Calculated properties

r2SCAN run on Cu7MgS5Se3 (P3m1, no. 156) finished: lattice constant a = 3.740 Å, lattice constant c = 24.96 Å, density = 4.758 g/cm³, mean distance to the nearest neighbour = 2.272 Å, shortest distance from Se to its first shell of neighbours = 2.351 Å, longest distance from Se to its first shell of neighbours = 2.482 Å
HSE06 run on SnZnMn6 (P-6m2, no. 187) (remark: not the ground state) finished: calculated band gap = 0.00 eV
mBEEF run on CuMoO4-III (P-1), +2% biaxial strain in the (001) plane finished: calculated band gap = 0.89 eV
HSE06+D3(BJ) run on C22H19NOSe (P1, no. 1), P = 1 GPa finished: calculated smallest direct gap = 3.100 eV
LDA run on MoP2 (molybdenum diphosphide) (C2/m, no. 12), +2.4% [001] uniaxial strain, lateral dimensions fixed finished: density of states within about 0.2 eV of the Fermi level = 0.220 states/eV per atom, energy relative to the unstrained cell = 9.799 meV/atom, uniaxial stress, positive in tension = 9.058 GPa
rev-vdW-DF2 run on W3TaSSe7 (P3m1, no. 156) finished: volume = 20.6 Å³ per atom
PET-MAD-S 1.6 (machine-learned potential) run on RbAg3F6 (Cmmm) finished: lowest optical phonon at the zone centre (negative if imaginary) = -139.5 cm⁻¹
PET-MAD-S 1.6 (machine-learned potential) run on CrB-type niobium monoboride, +2.25% biaxial strain parallel to (001) finished: volume = 11.9 Å³ per atom [expt.: unstrained NbB (Cmcm): volume = 11.39 Å³/atom (diffraction)]
r²SCAN+D3(BJ) run on C4H10Br2AuN10 (P-1, no. 2) finished: density = 2.975 g/cm³, mean distance to the nearest neighbour = 1.297 Å, lattice constant a = 5.261 Å, lattice constant b = 6.777 Å, lattice constant c = 9.148 Å, mean distance from the Au site to its 2 nearest neighbours = 2.059 Å
LDA run on CuMn4Te8 (F-43m, no. 216) finished: density of states within about 0.4 eV of the Fermi level = 0.727 states/eV per atom, spin polarisation near the Fermi level = -0.61 %, largest spin moment on one atom = 3.157 μB
sX-LDA run on Ge2Bi2Se5, free-standing 2D crystal, biaxial strain ε∥ = +0.5% finished: calculated band gap = 0.87 eV
optB86b-vdW run on TiZr4ScGe4 (P4/m, no. 83) finished: density of states within about 0.2 eV of the Fermi level = 0.976 states/eV per atom
HSE06+D3 run on tetrafluoromethane phase II, P = 3 GPa finished: mean electron effective mass = 0.64 electron masses
MACE-MPA-0 (machine-learned potential) run on AlGa2In4As7 (C2, no. 5), +1.6% biaxial strain parallel to (001) finished: volume = 27.4 Å³ per atom
PET-OMat-S (machine-learned potential) run on Bi2VZr3Ti3 (P-62m, no. 189) finished: elastic constant C44 = 63.91 GPa, Poisson's ratio (Hill average) = 0.317, longitudinal speed of sound in a polycrystal = 4.311 km/s, transverse speed of sound in a polycrystal = 2.234 km/s, elastic Debye temperature = 269.4 K
r2SCAN run on Ga5IrU (P4/mmm, no. 123), uniaxial [100] strain of +1% finished: density of states within about 0.2 eV of the Fermi level = 0.424 states/eV per atom, energy relative to the unstrained cell = 1.173 meV/atom, uniaxial stress, positive in tension = 2.095 GPa